| crystal | symmetry | system | measured | method | remark | result |
|---|---|---|---|---|---|---|
| wurtzite InP | P63mc | -0.8% uniaxial strain along [1-100] | - | Vashishta (force field) | - | energy relative to the unstrained cell 0.418 meV/atom; uniaxial stress, positive in tension -0.644 GPa |
| Ga4TeSe2S | P3m1 | - | - | PBE+D3(BJ) | - | mean distance to the nearest neighbour 2.474 Å; lattice constant a 3.817 Å; mean distance from the Ga site to its 4 nearest neighbours 2.491 Å |
| ScInGa2O6 | R3, No. 146 | - | - | DFT (PBE) | - | bulk modulus 176 GPa |
| tetragonal barium titanate | P4mm, No. 99 | (100) in-plane biaxial strain of -0.75% | - | DFT (PBE) | - | energy relative to the unstrained cell 1.020 meV/atom; mean in-plane stress, positive in tension -1.648 GPa |
| Zn2SeTe | P3m1, No. 156 | - | ZnSe0.5Te0.5 (alloy, F-43m): band gap 2.3 eV | PBEsol+D3 | - | calculated band gap 0.55 eV |
| CuO | Fm-3m | at 4 GPa | CuO (monoclinic tenorite, C2/c) at ambient pressure: highest zone-centre phonon 633.5 cm⁻¹ (powder, in situ Raman) | PET-MAD-S 1.6 (machine-learned potential) | without LO-TO splitting | top optical phonon 393 cm-1 |
| CsSnI2Br perovskite | P4/mmm, No. 123 | - | - | r2SCAN meta-GGA | - | mean electron mass 0.09 m_e |
| TiNbN2 | P-6m2 | - | - | optB88-vdW | - | density of states within about 0.2 eV of the Fermi level 0.657 states/eV per atom; mean Fermi velocity 2.260 10⁵ m/s |
| FePd | P63/mmc | +2% biaxial strain in the (0001) plane, other dimensions held | - | MEAM (force field) | - | energy relative to the unstrained cell 13.91 meV/atom; mean in-plane stress, positive in tension 7.646 GPa |
| HfWO5 | I4mm, No. 107 | - | - | r2SCAN+rVV10 | doubtful: it includes the strain energy of another functional's geometry | energy of formation -2.75 eV/atom |
| Sc3GaN4 | Pm, No. 6 | - | - | rev-vdW-DF2 | - | volume 12.9 Å³/atom |
| WMo | Cmmm | -3.6% biaxial strain in the (001) plane, other dimensions held | - | LAK | - | density of states within about 0.2 eV of the Fermi level 0.454 states/eV per atom; energy relative to the unstrained cell 93.55 meV/atom; mean in-plane stress, positive in tension -27.95 GPa |
| GeBi2Ga2Se7 | P-3m1, No. 164 | - | - | rVV10 | - | volume 25.9 Å³/atom |
| Pb3HfNb2O9 | Cmmm | - | - | DFT (PBEsol) | - | volume 13.4 Å³/atom |
| Fe5Co3 | Cmmm | -1.5% biaxial strain in the (001) plane | - | DFT (PBE) | - | longest distance from Fe to its first shell of neighbours 2.477 Å; strain normal to the (001) plane 1.040 % |
| 2H-WS2 | P63/mmc | - | highest zone-centre phonon 438.3 cm⁻¹ (powder, 300 K, infrared reflectance) | r2SCAN+rVV10 | without LO-TO splitting | top optical phonon 442 cm-1 |
| Sn5GeSi4 | Imm2, No. 44 | (001) in-plane biaxial strain of -2% | - | WC | - | calculated smallest direct gap 0.633 eV |
| Bi3As5 | R3m | - | - | DFT (PBEsol) | - | density 7.929 g/cm³; mean distance to the nearest neighbour 2.670 Å; lattice constant a 8.200 Å; lattice constant c 10.80 Å; mean distance from the As site to its first shell of neighbours 2.942 Å |
| LaFeS3 | Pm-3m, No. 221 | - | - | DFT (PBE) | - | net moment 0.57 μB/atom |
| HZO (HfZrO4) | P21/m, No. 11 | - | - | HSE06@PBE | - | calculated band gap 6.24 eV |
| Ni3Fe | I4/mmm, No. 139 | - | Ni3Fe (Pm-3m): volume 11.14 Å³/atom (diffraction) | EAM (force field) | - | volume 10.5 Å³/atom |
| TaCrC2 | P4/mmm, No. 123 | - | - | r2SCAN meta-GGA | - | net moment 0.63 μB/atom |
| Y2Sc3InP6 | Cm | - | - | DFT (PBE) | - | density 4.112 g/cm³; mean distance to the nearest neighbour 2.701 Å; lattice constant a 16.95 Å; lattice constant b 3.879 Å; lattice constant c 7.740 Å; β of the conventional cell 103.2 ° |
| Ca3NF3 | Pm-3m, No. 221 | - | - | DFT (PBE) | - | volume 15.9 Å³/atom |
| Zn2SSe | Pmn21 | - | - | HSE06@PBE | - | calculated smallest direct gap 2.438 eV |
| NiSnO2Cl2 | - | sheet, -0.75% uniaxial strain along a shortest lattice vector | - | rSCAN | doubtful | electron affinity 4.08 eV |
| zinc-blende ZnS | F-43m | - | volume 19.78 Å³/atom (diffraction) | PET-MAD-S 1.6 (machine-learned potential) | - | volume 19.6 Å³/atom |
| SnPtS3Se | P3m1, No. 156 | (0001) in-plane biaxial strain of -0.8% | - | PBE+D3(BJ) | - | lattice constant a 3.616 Å; lattice constant c 11.10 Å; density 6.457 g/cm³; mean distance to the nearest neighbour 2.504 Å; shortest distance from Pt to its first shell of neighbours 2.403 Å; longest distance from Pt to its first shell of neighbours 2.409 Å |
| Ti2SnSiO8 | Pmmm, No. 47 | - | - | DFT (PBEsol) | - | lowest optical phonon at the zone centre (negative if imaginary) -209.6 cm⁻¹ |
| Hf2ZrTiO8 | Pm | - | - | vdW-DF-cx | - | calculated band gap 3.08 eV |
| CdZnSSe | P3m1, No. 156 | - | - | DFT (PBEsol) | doubtful | lattice constant c 13.37 Å |
| ruthenium dioxide (RuO2) | Fm-3m, No. 225 | - | - | GFN1-xTB (tight binding) | - | energy relative to the rutile structure 352.0 meV/atom |